SrNiF6 in R-3 / M06-SX / computed Eg (direct): 5.278 eV
In4AsSb3 in I-42m, on the lattice of Ga4AsSb3 / r2SCAN / computed Eg (direct): 0.935 eV
Rb2NaAuH6 in I4/mmm / HSE06 / computed Eg (direct): 2.825 eV
Rb2PbBr4 in C2/m / M05-2X / computed Eg (direct): 6.410 eV
3R-InAgO2, applied [1-100]–[11-20] shear of +2.25% / HSE06 / computed Eg (direct): 2.518 eV / E_strain: 1.344 meV atom⁻¹ / stress in shear: 1.226 GPa [expt.: unstrained InAgO2 (3-layer polytype, R-3m): smallest direct gap = 3.0 eV (powder, diffuse reflectance)]
Ca2Al2Te5 in P-3m1, (0001)-plane biaxial strain: +1.6% / r2SCAN+D4 / computed Eg (direct): 0.684 eV
MgNa2SnS4 in P-42m, at the lattice parameters of MgAg2SnS4 / GW (G0W0 from r2SCAN) / computed Eg (direct): 3.855 eV
fcc argon, external pressure of 4.5 GPa / vdW-DF3-opt1 / computed Eg (direct): 9.178 eV [expt.: Ar (Fm-3m) at ambient pressure: band gap = 14.16 eV (limit of the j=3/2 exciton series)]
Al2Te2ClBr in Cm / revM06 / computed Eg (direct): 4.559 eV
MgZn4Se2Te3 in R3m, under uniaxial strain of +2% in the [11-20] direction, other dimensions fixed / SG4 / computed Eg (direct): 0.533 eV
Sn2SeO5 in P-42_1c / HSE06 / computed Eg (direct): 4.071 eV
RuAl2 in Fddd, +2% biaxial strain in the (001) plane / HSE12 / computed Eg (direct): 1.852 eV
C10H6N4O4 in Fmmm, at 0.5 GPa / HSE06+D3(BJ) / computed Eg (direct): 3.091 eV
Be2F3I in Cm / DD-RSH-CAM / computed Eg (direct): 8.542 eV
beta-acetonitrile (ethanenitrile), external pressure of 3 GPa / GW (G0W0 from PBEsol) / computed Eg (direct): 9.874 eV
NaCaLaBr6 in P3, at the lattice parameters of NaPbLaBr6 / HSE06 / computed Eg (direct): 5.169 eV